First-principles data

| Formula | Symmetry | Case | Method | Remark | Result | experiment |
|---|---|---|---|---|---|---|
| 4H-SiC(10-10) surface | - | 8.0 Å thick hydrogen-passivated film | HSE06 hybrid DFT | - | E_vac − E_VBM 5.65 eV | - |
| SnSi5 | P-3m1, no. 164 | - | r2SCAN meta-GGA | - | electronic density of states near the Fermi level (within about 0.4 eV) 0.064 states/eV per atom | - |
| Ga2TeSe | P3m1, no. 156 | sheet, 4-layer | HSE06@PBE | - | E_vac − E_VBM 5.01 eV | - |
| HfMoN2 | P-6m2, no. 187 | O_i^{0} center, relative to the pure elements, supercell of 36 atoms | rVV10 | doubtful: it includes the strain energy of another functional's geometry | formation energy 0.10 eV | - |
| ScInAlGaN4 | Imma, no. 74 | - | GGA-PBEsol | - | theoretical band gap 1.93 eV | - |
| Ti2TaPd3SiGe2 | Pm | - | SevenNet-0 (machine-learned potential) | - | bulk modulus B0 149 GPa | - |
| Pb4SnSe5(100) surface | I4/mmm, no. 139 | thickness t = 6.4 Å | r2SCAN+rVV10 | - | theoretical band gap 0.00 eV | - |
| TaVNb2O10 | P1, no. 1 | - | r2SCAN meta-GGA | doubtful: it includes the strain energy of another functional's geometry | TaNbO5–VNbO5 mixing energy (Cm endmembers as reference) 16.52 meV per atom | - |
| CdI2-type PtSe2 | - | sheet, 3-layer | SCAN | - | electron affinity χ 4.70 eV | - |
| SiGe5N8 | Pm, no. 6 | S_N center (site 1 of 8), substitution level 1/16 | r2SCAN meta-GGA | doubtful | substitution energy E_sub 3.78 eV | - |
| LiPd2Tl | I4/mmm | Pb substituting for Tl, 1 in 8 | GGA-PBE | - | electronic density of states near the Fermi level (within about 0.4 eV) 0.283 states/eV per atom | - |
| In3GaSe4 | P3m1, no. 156 | - | PBE+D3 | - | theoretical maximum bandgap in the neighbourhood of the Fermi energy 0.223 eV; theoretical highest occupied to lowest unoccupied eigenvalue gap 0.223 eV | - |
| WMoGe2Si2 | Cmmm | (100) surface, 4.7 Å film | r2SCAN meta-GGA | doubtful: it includes the strain energy of another functional's geometry | specific surface energy 1.93 J m-2 | - |
| monoclinic HfO2(001) surface | P21/c, no. 14 | thickness t = 10.3 Å | HSE06@PBE | - | E_vac − E_VBM 8.33 eV | - |
| layered hexagonal AlN | - | C_N center, substitution level 1/24 | r2SCAN meta-GGA | - | cell length a 3.295 Å; c-axis length 4.154 Å; ⟨dNN⟩ (dopant site, 5-fold coordination) 2.014 Å; volumetric strain based on volume per atom 0.832 % | - |
| TiGeSi(001) surface | C2/c, no. 15 | thickness t = 10.8 Å | GGA-PBEsol | - | workfunction 4.00 eV | - |
| Mn(001) surface | P4132, no. 213 | thickness t = 4.4 Å | GGA-PBE | doubtful | workfunction 4.54 eV | Mn (I-43m): work function 3.8 eV (photoelectric) |
| TaTiCN | P4/mmm | - | GGA-PBE | - | cell length a 3.091 Å; c-axis length 4.381 Å | - |
| AlB5As6 | Pm, no. 6 | - | GGA-PBEsol | - | cell length a 6.074 Å; lattice constant b 3.468 Å; c-axis length 8.585 Å | - |
| wurtzite AlP(10-10) surface | P63mc, no. 186 | thickness t = 13.4 Å | DFT-LDA | - | electron affinity χ 4.20 eV | - |
| Janus SnSSe | - | sheet, 2-layer | PBEsol+D3(BJ) | - | theoretical band gap 0.79 eV | SnSSe (alloy, P-3m1): band gap 1.59 eV (nanostructure, diffuse reflectance) |
| Be12Ti | C2/m, no. 12 | - | GGA-PBEsol | - | cell length a 8.418 Å; lattice constant b 7.315 Å; c-axis length 4.165 Å | - |
| HfNbCN | P4/mmm | under +1.5% of biaxial strain in the (001) plane (on the ordered crystal's own axes) | GGA-PBE | - | electronic density of states near the Fermi level (within about 0.4 eV) 0.352 states/eV per atom | - |
| O3-type NaCrS2 | R-3m | neutral Cr vacancy, 28-atom cell | r2SCAN meta-GGA | - | net μ_spin per cell 15 Bohr magnetons; max. atomic spin moment ms 2.635 Bohr magnetons | - |